First-principles data

PBEsol run on Ba2CaWO6 [C2/m], -2% uniaxial strain along [001] finished: V/N = 14.4 Å3/atom [experimental value: unstrained Ba2CaWO6 (I4/m): volume 14.76 Å³/atom (diffraction)]
BEEF-vdW run on La3YBi4 [Cmmm] finished: V/N = 36.3 Å3/atom
r2SCAN+rVV10 run on Co2VSi3 [P-4m2] finished: V/N = 12.8 Å3/atom
HSE06 run on NbSrP2O8 [C2/m, monoclinic] finished: V/N = 13.8 Å3/atom